Computed values

Zr5NiZn4 (P4/mmm) / BEEF-vdW / density of states within about 0.2 eV of the Fermi level 0.795 states/eV per atom
TaWCo₄ intermetallic (P3̄m1), (101̄0) slab, 8.1 Å thick layer / AM05 / density of states within about 0.2 eV of the Fermi level 1.394 states/eV per atom
CsIBr2 (R-3m), (10-10) surface, 14.8 Å film / r²SCAN+D4+SOC / ionization potential 5.9 eV
Ag3I2ClBr6 (C2/m) / PBEsol+D3 (remark: doubtful: the gap is so narrow that the bands may be inverted) / hole mass (harmonic mean over directions) 1.083 m_e
TaRu₃Co₂Al₄ intermetallic (Amm2), (010) slab, 8.4 Å thick layer / HSE06 / net magnetic moment 0.2 μB per atom
SnPb₂SSe₂(112̄0) (P3̄m1), 8.5 Å thick layer / SG4 (remark: doubtful: it includes the strain energy of another functional's geometry) / surface energy 0.3 J/m²
ordered Mg₀.₅Zn₀.₅S (I4̄2d), Mg(Zn)[0], 32-atom simulation cell, with respect to the elemental phases / LDA (remark: doubtful: it includes the strain energy of another functional's geometry) / formation energy -1.4 eV
MgYGe (magnesium yttrium germanide) (I4/mmm), Al(Ge), 1/10 substitution / r2SCAN / density of states within about 0.4 eV of the Fermi level 0.356 states/eV per atom
LaAuO₃ (lanthanum gold oxide) (P2₁/m) / PBEsol (remark: without LO-TO splitting) / highest zone-center phonon frequency 621 cm⁻¹
MgYbGa₄ intermetallic (P6̄m2), (112̄0) slab, 10.9 Å thick layer / HSE12s / computed band gap 0.0 eV
Ti₄Co₇Ge₆ (titanium cobalt germanide) (Im3̄m), Bi(Ge), 1/12 substitution / HSE06 / density of states within about 0.4 eV of the Fermi level 0.496 states/eV per atom
W₃Ag₂ intermetallic (C2/m), (110) slab, 8.4 Å thick layer / rMS-RPBEl / density of states within about 0.2 eV of the Fermi level 0.905 states/eV per atom
NbRh (Pmma), (110) surface, 3.7 Å film / PBEsol / work function 4.1 eV
ZrCo₄Au intermetallic (F4̄3m), Ir(Co), 1/16 substitution / HSE06 / substitution energy -0.8 eV
Zr₂Rh₂Ag intermetallic (P4/mbm), (100) slab, 3.7 Å thick layer / PBEsol+DMFT / computed band gap 0.0 eV
V₃CrSe₈ (vanadium chromium selenide) (R3̄m), Sb(Se) (next to 1 Cr and 2 V), 1/16 substitution / HISS / largest spin moment on one atom 3.083 μB
CoNiCu₂ intermetallic (R3̄m), (112̄0) slab, 6.2 Å thick layer / HISS / computed band gap 0.0 eV
layered MoLiO₂(101̄0) (R3̄m), 6.4 Å thick layer / PBEsol+DMFT / largest lasting moment of a d shell in the paramagnet 0.638 μB / largest instantaneous moment of a d shell 1.820 μB / mass enhancement of the quasiparticles 1.471
Ca3Bi2Sb (P63/mcm), Ti substituting for Ca, 16.7% Ti / r²SCAN+D3(BJ)-ATM / computed gap between filled and empty levels 0.000 eV
IrRhCo2Al4 (P4/mmm) / MACE-MPA-0 (machine-learned potential) / formation energy -0.8 eV per atom
MgFe₂ intermetallic (P6₃/mmc), (101̄0) slab, 4.1 Å thick layer / r2SCAN / mean distance to the nearest neighbour 2.541 Å / distance between the film's outermost nuclei 2.811 Å / shortest distance between two atoms 2.375 Å
Ni2ZnAl2 (P4/mbm), Li substituting for Zn, 25% Li / PBEsol / density of states within about 0.4 eV of the Fermi level 0.312 states/eV per atom
Zn₃AsPO₈ (P1) / PBEsol / onset of strong absorption (10 per μm) 4.139 eV / reflectance at 589 nm 10.75 % / refractive index at 589 nm 1.976 / extinction coefficient at 589 nm 0.000 / refractive index at 193 nm 2.064 / extinction coefficient at 193 nm 0.487
Cd₆K₃Rb₃As₅P (P31m) / PET-OMat-S (machine-learned potential) / bulk modulus 25 GPa
SrMg₅ intermetallic (P6/mmm), Mg(Sr)[0], supercell size: 72 atoms, chemical potential limit: Mg-rich / HSE06 (remark: doubtful: it includes the strain energy of another functional's geometry) / formation energy 0.9 eV
CuIn₂Sn₂ intermetallic (C2/c) / r2SCAN (remark: doubtful: it includes the strain energy of another functional's geometry) / formation energy 0.0 eV per atom
ordered Hf₀.₇₅Ti₀.₂₅Se₂ (P2/m), As(Se) (site 3 of 4), 12.5% As doping / r²SCAN-L / density of states within about 0.4 eV of the Fermi level 0.265 states/eV per atom
wurtzite GaP (P63mc), Bi substituting for Ga, 4.17% Bi / HSE06 / computed widest gap near the Fermi level 1.243 eV / computed gap between filled and empty levels 1.243 eV [measured: GaP (P63mc): band gap = 2.19 eV (nanostructure, film, 10 K, photoluminescence excitation)]
Pt3Sn4 (C2/m), (001) surface, 5.4 Å film / r2SCAN / mean distance to the nearest neighbour 2.691 Å / distance between the film's outermost nuclei 3.361 Å / shortest distance between two atoms 2.650 Å
DyCd₂ intermetallic (P6/mmm) / PBEsol / density of states within about 0.2 eV of the Fermi level 2.674 states/eV per atom / mean Fermi velocity 1.320 10⁵ m/s / spin polarisation near the Fermi level -75.88 % / largest spin moment on one atom 4.655 μB
TiNi₃Si₄ (titanium nickel silicide) (Pmc2₁), V(Si)[0] (site 4 of 4), supercell size: 32 atoms / LDA / density of states within about 0.4 eV of the Fermi level 0.466 states/eV per atom
BaSrCdAs₂ (barium strontium cadmium arsenide) (Cmc2₁), (100) slab, 9.0 Å thick layer / HSE06 / electron affinity 2.8 eV